Computed values

LDA predicts that WZnAl2 (space group I4/mmm) has a density of states within about 0.2 eV of the Fermi level of 0.086 states/eV per atom.

When unstrained NpGa3 (Pm-3m) is measured, the ordered moment is 1.56 μB (polycrystal, for Np, 237Np Mössbauer hyperfine field). r²SCAN predicts that NpGa3 (space group P4/mmm) (+2.25% [110] uniaxial strain, lateral dimensions fixed) (remark: not the ground state) has a density of states within about 0.4 eV of the Fermi level of 0.596 states/eV per atom and a largest spin moment on one atom of 3.614 μB.

r²SCAN predicts that NaLi2MoF6 (space group R-3) has a calculated band gap of 3.07 eV.

WC predicts that MnAlGe (space group I4mm) has a calculated smallest direct gap of 0.565 eV.

M08-HX gives Sr2CuCrO3S (space group Pmmn) (spins up-down-up-down) a largest spin moment on one atom of 2.865 μB.

MS-B86bl gives Mg3MoN4 (space group Pmn2_1) ((010) plane strained biaxially by -0.75%) (remark: doubtful) a hole mass (harmonic mean over directions) of 1.690 m_e.

PET-OMat-S (machine-learned potential) gives Al3CoNi (space group P3m1) a shear modulus (Hill average) of 78.06 GPa, a Young's modulus (Hill average) of 196.3 GPa, an elastic constant C11 of 232.8 GPa, an elastic constant C12 of 93.24 GPa, an elastic constant C13 of 73.34 GPa and an elastic constant C33 of 269.2 GPa.

HSE12s gives LaCu3Al2 (space group P6/mmm) (remark: doubtful) a density of states within about 0.2 eV of the Fermi level of 0.484 states/eV per atom.